AgAsS in Pnma
functional: TM
remark: doubtful: it includes the strain energy of another functional's geometry
formation energy: 0.0 eV per atom

RbKAu2SeS in Amm2
functional: r2SCAN
remark: without LO-TO splitting
highest zone-center phonon: 321 cm⁻¹

orthorhombic Ti5Ru in Cmmm
functional: PBEsol
volume: 16 Å³ per atom

tetragonal YOs2P2 in I4/mmm
functional: PET-OMat-S (machine-learned potential)
lowest optical phonon at the zone centre (negative if imaginary): 69.73 cm⁻¹

rhombohedral Bi2Te3 in R-3m
functional: HSE06+D3(BJ)
remark: without LO-TO splitting
highest zone-center phonon: 153 cm⁻¹
expt.: highest zone-centre phonon = 138.7 cm⁻¹ (rhombohedral tetradymite-type, single crystal, 15 K, polarized Raman)

orthorhombic NbMo2 in Cmmm
functional: PET-OMAD-S (machine-learned potential)
shear modulus (Hill average): 74.26 GPa
Young's modulus (Hill average): 200.4 GPa
Poisson's ratio (Hill average): 0.349
longitudinal speed of sound in a polycrystal: 5.695 km/s
transverse speed of sound in a polycrystal: 2.743 km/s
elastic Debye temperature: 364.5 K

tetragonal Ga2S2Te in I41md, -3% uniaxial strain parallel to [100]
functional: PBEsol
lowest optical phonon at the zone centre (negative if imaginary): 48.01 cm⁻¹
mean electronic relative permittivity: 6.955
long-wavelength refractive index (mean over directions): 2.637

orthorhombic ZnGePAs in I212121
functional: PBEsol
remark: without LO-TO splitting
highest zone-center phonon: 355 cm⁻¹

trigonal Al3As2Sb in P3m1, at p = 4 GPa
functional: PET-MAD-S 1.6 (machine-learned potential)
mean lattice thermal conductivity at 300 K: 24.85 W/(m K)
lattice thermal conductivity across the c axis at 300 K: 29.62 W/(m K)
lattice thermal conductivity along the c axis at 300 K: 15.32 W/(m K)
mean lattice thermal conductivity at 300 K with a single isotope of each element: 25.01 W/(m K)

trigonal In3PBi2 in P3m1
functional: PET-MAD-S 1.6 (machine-learned potential)
volume: 34 Å³ per atom

stannite Cu2HgGeS4 in I-42m
functional: WC
calculated band gap: 0.0 eV
expt.: Cu2HgGeS4 (high-temperature orthorhombic, Pmn21): band gap = 1.6 eV

monoclinic Ta2NbOs3Rh6 in C2/m
functional: optPBE-vdW
density of states within about 0.4 eV of the Fermi level: 0.743 states/eV per atom
energy of mixing from TaOsRh2 and NbOsRh2 in the P4/mmm structure: -0.056 meV/atom

B2NP in Pmn21, -0.75% uniaxial strain along [010]
functional: r²SCAN0
calculated smallest direct gap: 2.483 eV

Ag2HgSnS2Se2 in Fmm2
functional: r2SCAN
lattice constant a: 8.227 Å
lattice constant b: 8.457 Å
lattice constant c: 12.14 Å
density: 5.954 g/cm³
mean distance to the nearest neighbour: 2.511 Å
mean distance from Se to its 4 nearest neighbours: 2.638 Å

rhombohedral AlBN2 in R3m, at p = 6 GPa
functional: PBEsol
remark: without LO-TO splitting
highest zone-center phonon: 1044 cm⁻¹

trigonal In4Al2N3Sb3 in P3m1
functional: MACE-MPA-0 (machine-learned potential)
elastic constant C44: 11.32 GPa
Poisson's ratio (Hill average): 0.397
longitudinal speed of sound in a polycrystal: 3.538 km/s
transverse speed of sound in a polycrystal: 1.464 km/s
elastic Debye temperature: 173.7 K

rhombohedral NiPt in R-3m, at the lattice parameters of RuPt
functional: PBEsol
lowest optical phonon at the zone centre (negative if imaginary): 36.98 cm⁻¹

trigonal Y3ScC2Te2 in P3m1
functional: PET-OMat-S (machine-learned potential)
volume: 21 Å³ per atom

rhombohedral ordered In0.5Al0.5P in R3m
functional: LDA
volume: 22 Å³ per atom

trigonal Ba3Al3Ge2SbO14 in P321
functional: PBEsol
electron effective mass: 0.43 electron masses

rhombohedral YRhH6 in R-3m
functional: SevenNet-0 (machine-learned potential)
lowest optical phonon at the zone centre (negative if imaginary): -79.95 cm⁻¹

triclinic HfScAu8Zn2 in P-1, at p = 4.5 GPa
functional: r2SCAN
density of states within about 0.4 eV of the Fermi level: 0.318 states/eV per atom

RbBC in P63/mmc
functional: LDA
volume: 12 Å³ per atom

tetragonal Hf3Zn2In in P4/mmm
functional: PET-OMat-S (machine-learned potential)
lowest optical phonon at the zone centre (negative if imaginary): 61.43 cm⁻¹